{"compound": "chalcopyrite-type zinc germanium diphosphide", "system": "(110) plane strained biaxially by +1%", "method": "HSE06", "remark": "without LO-TO splitting", "highest optical phonon frequency at Γ [cm^-1]": 394, "expt.": "unstrained ZnGeP2 (I-42d): highest zone-centre phonon = 399 cm⁻¹ (optical phonon spectroscopy)"}
{"compound": "orthorhombic Nb₂Cu₃", "space_group": "#71", "system": "lattice parameters set to Nb₂Pd₃ values", "method": "r2SCAN", "minimum optical phonon frequency ω_min at the Γ point (imaginary modes negative) [cm^-1]": 47.66}
{"compound": "LiCo2Si", "space_group": "Fm-3m", "method": "HSE06", "remark": "without LO-TO splitting", "highest optical phonon frequency at Γ [cm^-1]": 565}
{"compound": "tetragonal LaPtIn₃", "space_group": "#107", "method": "LDA", "density of states within about 0.2 eV of the Fermi energy [states/eV per atom]": 0.506}
{"compound": "rhombohedral FeTi", "space_group": "#166", "method": "PBEsol", "vt (polycrystal) [km s⁻¹]": 3.839, "θD^el [K]": 551.5, "expt.": "FeTi (CsCl type, Pm-3m): Debye temperature = 529 K (Mossbauer lattice temperature from 78-295 K slope, bare Fe atom mass assumed, 57Fe Mossbauer recoil-free fraction)"}
{"compound": "La2YCd", "space_group": "P4/mmm", "method": "WC", "remark": "doubtful", "density of states within about 0.2 eV of the Fermi energy [states/eV per atom]": 1.414}
{"compound": "monoclinic AgZnAlTe₃", "space_group": "#8", "method": "PBEsol", "enthalpy of formation [eV/atom]": -0.32}
{"compound": "hexagonal ScInS₂", "space_group": "#194", "method": "PBEsol", "remark": "without LO-TO splitting", "highest optical phonon frequency at Γ [cm^-1]": 360}
{"compound": "cubic Y₃AlN", "space_group": "#221", "system": "(111) plane strained biaxially by -0.8%", "method": "PBEsol", "electron-phonon resistivity at 300 K [μΩ cm]": 22.6}
{"compound": "monoclinic N (elemental nitrogen)", "space_group": "#15", "system": "+1% axial strain in the [001] direction", "method": "rev-vdW-DF2", "calculated lowest direct bandgap [eV]": 7.331, "expt.": "N2 (Pa-3): optical gap = 8.5 eV (film, 6 K, VUV absorption)"}
{"compound": "tetragonal GdTeCl", "space_group": "#129", "method": "r2SCAN", "V/N [Å³ per atom]": 26.1}
{"compound": "monoclinic Cd₂Mg₂HgZnS₆", "space_group": "#8", "method": "r2SCAN+D4", "me* [m0]": 0.21}